We ran r2SCAN on ordered NbAs₀.₅P₀.₅ (Cm) (under uniaxial strain of -1.5% in the [100] direction) and found that its cell parameter a is 11.91 Å, its unit-cell parameter b is 3.399 Å, its c lattice constant is 10.25 Å, its calculated density is 7.289 g/cm3, its avg. NN distance r_NN is 2.552 Å and its shortest Nb–neighbor distance in the first coordination shell is 2.510 Å. When ordered In₀.₅Ga₀.₅As₀.₅Sb₀.₅ (Pmm2) is calculated with PBE, the cell parameter a is 4.354 Å, the unit-cell parameter b is 4.385 Å, the c lattice constant is 6.230 Å, the calculated density is 5.322 g/cm3 and the avg. NN distance r_NN is 2.625 Å. We ran r2SCAN on A15 IrTi₃ (Pm-3n) ((111) plane strained biaxially by -1%) and found that its cell parameter a is 5.001 Å, its calculated density is 8.920 g/cm3, its avg. NN distance r_NN is 2.562 Å, its shortest Ti–neighbor distance in the first coordination shell is 2.504 Å, its longest Ti bond length in the first coordination shell is 3.134 Å and its lattice strain Δd/d_0 of the (111) planes is 2.069 %. Experimentally, unstrained IrTi3 (A15, Pm-3n) has a = 5 Å. We ran PBEsol on GaLuPAs (Pmm2) ((010) plane strained biaxially by -0.8%) and found that its cell parameter a is 4.017 Å, its unit-cell parameter b is 4.158 Å, its c lattice constant is 6.053 Å, its calculated density is 5.759 g/cm3, its avg. NN distance r_NN is 2.476 Å and its shortest Lu–neighbor distance in the first coordination shell is 2.624 Å. When ScGaB2N4 (Amm2) (+1% uniaxial strain along [010]) is calculated with PBEsol, the cell parameter a is 2.863 Å, the unit-cell parameter b is 5.705 Å, the c lattice constant is 8.808 Å, the calculated density is 4.440 g/cm3, the avg. NN distance r_NN is 1.720 Å and the shortest B–neighbor distance in the first coordination shell is 1.594 Å. When Pt₂Fe₃Re₃ (Amm2) (under uniaxial strain of -1.5% in the [001] direction) is calculated with PBEsol, the cell parameter a is 4.240 Å, the unit-cell parameter b is 5.429 Å, the c lattice constant is 9.106 Å, the calculated density is 17.69 g/cm3, the avg. NN distance r_NN is 2.522 Å and the shortest Pt–neighbor distance in the first coordination shell is 2.578 Å. We ran rev-vdW-DF2 on Zn₂SnMgO₄ (Cm) (under uniaxial strain of +3% in the [001] direction) and found that its cell parameter a is 4.912 Å, its unit-cell parameter b is 4.237 Å, its c lattice constant is 10.06 Å, its calculated density is 5.527 g/cm3, its avg. NN distance r_NN is 2.040 Å and its shortest Sn–neighbor distance in the first coordination shell is 2.142 Å. We ran PBE on Ni₃CoSi₄ (R3) ((0001) plane strained biaxially by -1%) and found that its cell parameter a is 6.297 Å, its c lattice constant is 7.801 Å, its calculated density is 6.459 g/cm3, its avg. NN distance r_NN is 2.345 Å, its shortest Co–neighbor distance in the first coordination shell is 2.335 Å and its longest Co bond length in the first coordination shell is 2.423 Å. When CuLiS (P6₃/mmc) is calculated with PBE, the cell parameter a is 3.878 Å, the c lattice constant is 6.984 Å, the calculated density is 3.744 g/cm3, the avg. NN distance r_NN is 2.439 Å, the shortest S–neighbor distance in the first coordination shell is 2.239 Å and the longest S bond length in the first coordination shell is 2.239 Å. We ran PBEsol on rutile GeO₂ (P4₂/mnm) ((001) plane strained biaxially by +1%) and found that its cell parameter a is 4.471 Å, its c lattice constant is 2.869 Å, its calculated density is 6.058 g/cm3, its avg. NN distance r_NN is 1.883 Å, its shortest O–neighbor distance in the first coordination shell is 1.883 Å and its longest O bond length in the first coordination shell is 1.941 Å. In the lab, unstrained GeO2 (P42/mnm) shows a = 4.396 Å (298 K, X-ray powder diffraction). In the lab, unstrained GeO2 (tetragonal, P42/mnm) shows a density of 6.239 g/cm³ (298 K). We ran PBEsol on ordered Sc₀.₂₅Al₀.₇₅N (P3m1) (at 16 GPa) and found that its cell parameter a is 3.126 Å, its c lattice constant is 9.949 Å, its calculated density is 3.588 g/cm3, its avg. NN distance r_NN is 1.872 Å, its shortest Al–neighbor distance in the first coordination shell is 1.844 Å and its longest Al bond length in the first coordination shell is 1.880 Å. We ran r²SCAN+D3(BJ) on Hf3Zr2S5Te5 (P3m1) (+1.5% biaxial strain in the (0001) plane) and found that its cell parameter a is 3.847 Å, its c lattice constant is 31.56 Å, its calculated density is 6.224 g/cm3, its avg. NN distance r_NN is 2.693 Å, its shortest Te–neighbor distance in the first coordination shell is 2.855 Å and its longest Te bond length in the first coordination shell is 2.916 Å. We ran PBE on TaHfSr₂O₆ (P4/mmm) and found that its cell parameter a is 4.098 Å, its c lattice constant is 8.223 Å, its calculated density is 7.583 g/cm3, its avg. NN distance r_NN is 2.212 Å, its shortest O–neighbor distance in the first coordination shell is 2.025 Å and its longest O bond length in the first coordination shell is 2.087 Å. We ran PBE on Ni₃BSi (I4/mcm) and found that its cell parameter a is 5.224 Å and its c lattice constant is 7.829 Å. We ran r2SCAN on ordered Hf₁.₅Ti₀.₅AlC (P-3m1) ((0001) plane strained biaxially by +0.75%) and found that its cell parameter a is 3.239 Å, its c lattice constant is 28.26 Å, its calculated density is 8.551 g/cm3, its avg. NN distance r_NN is 2.406 Å, its shortest Ti–neighbor distance in the first coordination shell is 2.167 Å and its longest Ti bond length in the first coordination shell is 2.167 Å. We ran PBE on SiGeN2O (Cc) (-2% uniaxial strain along [100]) and found that its cell parameter a is 9.027 Å, its unit-cell parameter b is 5.713 Å, its c lattice constant is 5.040 Å, its calculated density is 3.698 g/cm3, its avg. NN distance r_NN is 1.703 Å and its shortest Ge–neighbor distance in the first coordination shell is 1.773 Å. When a free-standing 2D crystal of CrPS₄ is calculated with PBE, the cell parameter a is 7.345 Å, the unit-cell parameter b is 10.90 Å, the avg. NN distance r_NN is 2.121 Å and the vertical distance between the top and bottom atoms is 3.708 Å. We ran PBE+D3(BJ) on Sb2Te3 (R-3m) and found that its cell parameter a is 4.272 Å, its c lattice constant is 29.87 Å, its calculated density is 6.609 g/cm3 and its avg. NN distance r_NN is 3.034 Å. As measured, Sb2Te3 (R-3m) has a = 4.264, c = 30.458 Å (trigonal, quintuple-layer structure) and a density of 6.5 g/cm³ (rhombohedral). When Ga₂InAsSb₂ (Cm) (under uniaxial strain of +1.6% in the [100] direction) is calculated with PBEsol, the cell parameter a is 14.56 Å, the unit-cell parameter b is 4.307 Å, the c lattice constant is 12.15 Å, the calculated density is 5.530 g/cm3, the avg. NN distance r_NN is 2.573 Å and the shortest Sb–neighbor distance in the first coordination shell is 2.620 Å. We ran r2SCAN on SnZnSSe (Amm2) (at 6 GPa) and found that its cell parameter a is 3.849 Å, its unit-cell parameter b is 3.730 Å, its c lattice constant is 11.27 Å, its calculated density is 6.058 g/cm3 and its avg. NN distance r_NN is 2.501 Å. We ran PBEsol on PtNi3Al4 (R3) (at 3 GPa) and found that its cell parameter a is 6.546 Å, its c lattice constant is 8.062 Å, its calculated density is 7.977 g/cm3, its avg. NN distance r_NN is 2.410 Å, its shortest Pt–neighbor distance in the first coordination shell is 2.474 Å and its longest Pt bond length in the first coordination shell is 2.865 Å. When ordered BaZr₀.₅Ti₀.₅O₃ (P4/mmm) (under uniaxial strain of +2% in the [001] direction) is calculated with r2SCAN, the cell parameter a is 4.099 Å, the c lattice constant is 8.329 Å, the calculated density is 6.048 g/cm3, the avg. NN distance r_NN is 2.189 Å, the shortest O–neighbor distance in the first coordination shell is 1.977 Å and the longest O bond length in the first coordination shell is 2.187 Å. When AlCr₈Nb₃ (R3m) is calculated with PBE, the cell parameter a is 4.877 Å and the c lattice constant is 23.89 Å. When ordered Sc₀.₅In₀.₅N (P3m1) ((0001) plane strained biaxially by +2.4%) is calculated with PBE, the cell parameter a is 3.651 Å, the c lattice constant is 5.382 Å, the calculated density is 5.020 g/cm3, the avg. NN distance r_NN is 2.144 Å, the shortest Sc–neighbor distance in the first coordination shell is 2.114 Å and the longest Sc bond length in the first coordination shell is 2.155 Å. When GeSb₂SeTe₃ (Imm2) (at 1 GPa) is calculated with r2SCAN, the cell parameter a is 5.908 Å, the unit-cell parameter b is 6.029 Å, the c lattice constant is 12.11 Å, the calculated density is 5.992 g/cm3, the avg. NN distance r_NN is 2.768 Å and the shortest Se–neighbor distance in the first coordination shell is 2.433 Å. We ran PBEsol on AuInCr4S8 (F-43m) and found that its cell parameter a is 10.08 Å, its calculated density is 5.033 g/cm3 and its avg. NN distance r_NN is 2.381 Å. When WTiO₅ (Pmn2₁) is calculated with PBE, the cell parameter a is 3.802 Å, the unit-cell parameter b is 3.939 Å, the c lattice constant is 12.66 Å, the calculated density is 5.462 g/cm3, the avg. NN distance r_NN is 1.807 Å and the shortest O–neighbor distance in the first coordination shell is 1.687 Å. When V₂InYO₈ (I-4) is calculated with PBEsol, the cell parameter a is 4.958 Å, the c lattice constant is 11.02 Å, the calculated density is 5.318 g/cm3 and the avg. NN distance r_NN is 1.822 Å. We ran PBE on AuBe₅ (F-43m) and found that its cell parameter a is 6.107 Å, its calculated density is 7.058 g/cm3 and its avg. NN distance r_NN is 2.279 Å. Experiment gives it a = 6.097 Å (diffraction). When AgIn (P4/mmm) (+1.2% biaxial strain in the (001) plane) is calculated with LDA, the cell parameter a is 3.076 Å, the c lattice constant is 4.077 Å, the calculated density is 9.584 g/cm3, the avg. NN distance r_NN is 2.981 Å, the shortest In–neighbor distance in the first coordination shell is 2.981 Å and the longest In bond length in the first coordination shell is 3.076 Å. We ran r2SCAN on TiWTa₄C₆ (C2/m) and found that its cell parameter a is 5.425 Å, its unit-cell parameter b is 9.397 Å, its c lattice constant is 5.425 Å, its calculated density is 13.09 g/cm3, its avg. NN distance r_NN is 2.200 Å and its cell angle beta (conventional cell) is 109.5 °. We ran PBE on ordered Cd₀.₅Zn₀.₅Te (R3m) (under uniaxial strain of +1% in the [11-20] direction) and found that its cell parameter a is 4.517 Å, its c lattice constant is 22.23 Å, its calculated density is 5.456 g/cm3, its avg. NN distance r_NN is 2.726 Å, its shortest Te–neighbor distance in the first coordination shell is 2.674 Å and its longest Te bond length in the first coordination shell is 2.854 Å.